Calculated properties

CsMgZn3As3 (space group Pmm2, orthorhombic) by DFT (LDA) (remark: doubtful: it includes the strain energy of another functional's geometry) -> energy of formation -0.4 eV/atom
VIrSn (space group F-43m, cubic) by DFT-HSE06 -> energy of formation -0.5 eV/atom
ScVO4 (space group P2/c) by DFT-PBEsol -> volume 10 Å³/atom; vs observed: ScVO4 (I41/amd): volume 11.79 Å³/atom (296 K, diffraction)
LiNbO3-type magnesium metasilicate, at 4.5 GPa by DFT-PBEsol -> calculated band gap 5.7 eV; vs observed: MgSiO3 (enstatite, Pbca) at ambient pressure: band gap 8.8 eV (300 K, normal-incidence specular reflectance)
BaCaCu2Si2 (space group P-3m1) by DFT-HSE06 -> energy of formation -0.3 eV/atom
Cs2ZnMgI2Br4 (space group I4/mmm) by DFT-PBEsol (remark: doubtful) -> mean electronic relative permittivity 4.384, long-wavelength refractive index (mean over directions) 2.094
Cu2TlBSe4 (space group I-4, tetragonal) by SevenNet-l3i5+D3(BJ) (machine-learned potential) (remark: without LO-TO splitting) -> top optical phonon 512 cm-1
MoRhAl (space group I4mm, tetragonal) by DFT-PBEsol -> density 8.902 g/cm³, mean distance to the nearest neighbour 2.601 Å, lattice constant a 2.835 Å, lattice constant c 10.48 Å, mean distance from the Al site to its 12 nearest neighbours 2.705 Å
CaMn3O6 (space group R3, rhombohedral) by DFT-PBEsol -> energy of formation -2.0 eV/atom
BaLaAuTe3 (space group Cmcm) by DFT-PBEsol -> energy of formation -1.3 eV/atom
La2Pd2GeAs (space group P-6m2, hexagonal), at 1 GPa by r²SCAN+D3(BJ)-ATM+SOC -> density of states within about 0.2 eV of the Fermi level 0.541 states/eV per atom
PbGe2Si5 (space group R3m, rhombohedral) by DFT-PBEsol -> energy of formation 0.2 eV/atom
SrMgIrGa (space group R3m, rhombohedral) by DFT (LDA) -> density of states within about 0.2 eV of the Fermi level 0.573 states/eV per atom
In3GaN2As2 (space group Cm) by GAM -> elastic Debye temperature 305.3 K
NbWMoFe (space group Imm2, orthorhombic) by DFT-r2SCAN -> lattice constant a 4.423 Å, lattice constant b 4.424 Å, lattice constant c 6.257 Å, density 11.62 g/cm³, mean distance to the nearest neighbour 2.709 Å, mean distance from Fe to its 8 nearest neighbours 2.709 Å
Fr2MoCuI6 (space group Fm-3m) by PBEsol+U (remark: not the ground state; without LO-TO splitting) -> top optical phonon 171 cm-1
TaFeCoPb (space group F-43m, cubic) by r²SCAN+rVV10 -> density of states within about 0.2 eV of the Fermi level 0.417 states/eV per atom, mean Fermi velocity 3.002 10⁵ m/s, spin polarisation near the Fermi level -5.64 %, largest spin moment on one atom 1.518 μB
Heusler MnNi2Al by TPSS -> volume 12 Å³/atom
BiCuSeO (space group P4/nmm), -0.75% biaxial strain in the (001) plane by DFT-PBEsol -> energy relative to the unstrained cell 0.863 meV/atom, mean in-plane stress, positive in tension -1.104 GPa
HgMg3S2Te2 (space group P3m1, trigonal) by DFT-r2SCAN -> density 4.341 g/cm³, mean distance to the nearest neighbour 2.575 Å, lattice constant a 4.312 Å, lattice constant c 14.09 Å, mean distance from the Mg site to its 4 nearest neighbours 2.629 Å
Hg2ZnSe3 (space group P3m1), at 4 GPa by DFT-HSE06 -> volume 26 Å³/atom
L12 PtNi3 (space group Pm-3m, cubic), -1% biaxial strain in the (110) plane by MGGAC -> net moment 0.7 μB/atom; vs observed: unstrained PtNi3 (Cu3Au type (L1_2), ordered, Pm-3m): saturation moment per atom 0.38 μB (annealed, ordered; extrapolated to 0 K)
Zr3RhCu2Al3 (space group P-62m, hexagonal) by MACE-MPA-0 (machine-learned potential) (remark: without LO-TO splitting) -> top optical phonon 294 cm-1
BaPdP (space group P-6m2) by DFT-PBEsol -> density of states within about 0.2 eV of the Fermi level 0.580 states/eV per atom, mean Fermi velocity 4.643 10⁵ m/s, shear modulus (Hill average) 30.90 GPa, Young's modulus (Hill average) 81.71 GPa, elastic constant C11 134.4 GPa, elastic constant C12 78.96 GPa